DFT results

## ZrTi<sub>3</sub>Hg<sub>5</sub> (space group I4mm)
PBEsol results
atomic volume: 18.8 Å³ per atom

## WMnP2 (space group P63/mmc)
r2SCAN results
atomic volume: 14.0 Å³ per atom

## CaSnS2 (space group R-3m)
r2SCAN+rVV10 results
atomic volume: 23.9 Å³ per atom

## Li<sub>4</sub>Au<sub>2</sub>InSn (space group P-4m2)
r2SCAN results
atomic volume: 17.0 Å³ per atom

## Y<sub>3</sub>Fe<sub>2</sub>Ge<sub>3</sub> (space group Cmcm)
r2SCAN results
atomic volume: 19.8 Å³ per atom

## BaCa<sub>2</sub>Au<sub>5</sub> (space group Cmmm)
r2SCAN results
atomic volume: 25.2 Å³ per atom

## La<sub>6</sub>In<sub>2</sub>C (space group Fm-3m)
r2SCAN results
atomic volume: 30.8 Å³ per atom

## MgCo2Ge2 (space group I4/mmm)
r2SCAN results
atomic volume: 14.7 Å³ per atom

## HgTaS<sub>2</sub> (space group P-6m2)
r2SCAN results
atomic volume: 22.4 Å³ per atom

## Ta<sub>2</sub>Ru<sub>3</sub>RhB<sub>4</sub> (space group P1)
PBE results
atomic volume: 11.4 Å³ per atom

## alpha-GeSe
r2SCAN+D4 results
atomic volume: 23.9 Å³ per atom
expt.: volume 22.91 Å³/atom (diffraction)

## NaBiP<sub>2</sub>Se<sub>6</sub> (space group P2<sub>1</sub>)
r2SCAN+rVV10 results
atomic volume: 25.3 Å³ per atom

## LiMgCl<sub>3</sub> (space group Imm2)
r2SCAN+rVV10 results
atomic volume: 19.9 Å³ per atom

## KRh<sub>6</sub>Sb<sub>4</sub> (space group P-6m2)
r2SCAN results
atomic volume: 18.4 Å³ per atom

## PdRuAs<sub>2</sub>Se<sub>2</sub> (space group P2<sub>1</sub>/c)
r2SCAN+rVV10 results
atomic volume: 17.9 Å³ per atom

## MgCd<sub>2</sub>Sb<sub>2</sub> (space group P-3m1)
r2SCAN+rVV10 results
atomic volume: 26.3 Å³ per atom

## Ca5Al2Sb6 (space group Pbam)
r2SCAN results
atomic volume: 29.4 Å³ per atom

## SbSeI (space group Pmn21)
optB86b-vdW results
atomic volume: 34.1 Å³ per atom
expt.: SbSeI (Pnma): volume 31.15 Å³/atom (diffraction)

## Cd(OH)2 (space group P21)
rev-vdW-DF2 results
atomic volume: 9.6 Å³ per atom
expt.: Cd(OH)2 (Cm): volume 9.85 Å³/atom (diffraction)

## Sr<sub>2</sub>TaSbO<sub>6</sub> (space group R-3)
r2SCAN results
atomic volume: 14.4 Å³ per atom

## ThZnGa (space group Immm)
r2SCAN+rVV10 results
atomic volume: 21.8 Å³ per atom

## ScAlSe₃ (space group Ama2)
HSE06+D3 results
atomic volume: 24.8 Å³ per atom

## Li<sub>4</sub>AgCl<sub>5</sub> (space group C2/m)
r2SCAN+rVV10 results
atomic volume: 17.5 Å³ per atom

## Li<sub>3</sub>NbO<sub>4</sub> (space group C2)
PBE0 results
atomic volume: 9.2 Å³ per atom
expt.: Li3NbO4 (C2/m): volume 9.48 Å³/atom (300 K, diffraction)